Simulation summary

Within RPA@r2SCAN, SrAlF6 (Fm-3m) is found to have a ΔEf of -3.30 eV per atom. When SrC2 (I4/mmm) is measured, the volume is 19.09 Å³/atom (diffraction). Within r2SCAN, SrC2 (C2/m) is found to have a V/N of 19.4 Å³ per atom.